Computed values

| formula | space group | theory | remark | theoretical Eg [eV] | expt. |
|---|---|---|---|---|---|
| tetragonal InKI2 | P4/mmm | rev-vdW-DF2 | - | 1.9 | - |
| orthorhombic CsP2ON3 | Ima2 | r2SCAN | - | 4.6 | - |
| monoclinic VNb3Lu4O16 | C2 | G0W0 with spin-orbit coupling | - | 4.8 | - |
| monoclinic ReBi2LuO8 | Cm | r2SCAN | - | 3.0 | - |
| triclinic TaI2BrF6 | P1 | HSE06 | - | 2.7 | - |
| cubic Cd4B6O13 | I-43m | HSE06 | - | 4.2 | - |
| Dion–Jacobson layered perovskite Ta3Ba2CsO10 | - | r2SCAN | - | 2.5 | - |
| stibioclaudetite (SbAsO3) | - | HSE06+D3 | - | 3.5 | - |
| rhombohedral zinc carbodiimide (ZnCN2) | R3m | HSE06 | - | 4.7 | ZnCN2 (I-42d): band gap = 4.32 eV (indirect gap) |
| trigonal Sm2O2CN2 | P-3m1 | HSE06 | 4f levels left out | 5.1 | - |
| monoclinic BaHAsO3 | P2_1/m | HSE06 | - | 5.1 | - |
| orthorhombic Cd5Mg4Ca2 | Ibam | PBEsol | - | 0.0 | - |
| orthorhombic PtSiS | Pca2_1 | HSE06 | - | 1.9 | - |
| tetragonal GaMnRaN4 | I-4 | HSE06 | - | 1.4 | - |
| tetragonal AgNaCl2 | P4/mmm | HSE06+D3 | - | 2.9 | - |
| Cs2MoO4 | Cm | r2SCAN | - | 4.9 | - |
| orthorhombic germanium(II) selenide (GeSe) | Cmc2_1 | HSE06 | - | 1.0 | GeSe (orthorhombic distorted rocksalt, Pnma): band gap = 1.1 eV |
| orthorhombic potassium calcium triiodide (KCaI3) | Pnma | G0W0 with spin-orbit coupling | - | 6.3 | - |
| monoclinic InSb2S4Cl | C2/m | HSE06 | - | 1.9 | - |
| tetragonal lithium cesium tungstate (CsLiWO4) | I-4 | r2SCAN | - | 5.3 | - |
| SrMg2F6 | Fm-3m | HSE06 | - | 9.2 | - |
| monoclinic Y4N2S3 | C2/m | HSE06 | - | 2.3 | - |
| Heusler Co2MnGa | Fm-3m | r2SCAN | - | 0.0 | band gap = 0 eV (a metal, no gap) |
| cubic magnesium monosulfide (MgS) | F-43m | HSE06 | - | 4.6 | - |
| orthorhombic lithium cyanide (LiCN) | Pnma | r2SCAN | - | 6.1 | - |
| tetragonal Al3AgY | I-4m2 | r2SCAN | - | 0.0 | - |
| MgCd2P2 | P-3m1 | HSE06 | - | 0.9 | - |
| rock salt stannous sulfide | Fm-3m | HSE06 | - | 0.0 | SnS (orthorhombic, Pnma): band gap = 1.08 eV |
| monoclinic TiMgLi2O4 | C2 | DD-r²SCANH | - | 4.6 | - |
| orthorhombic Bi3Cd2HgBa2 | Cmcm | r²SCAN+rVV10 | - | 0.0 | - |
| rhombohedral Ti2PbCaO6 | R3 | HSE06 | - | 3.5 | - |
| rhombohedral Ca3LiSbO6 | R-3c | r2SCAN | - | 4.5 | - |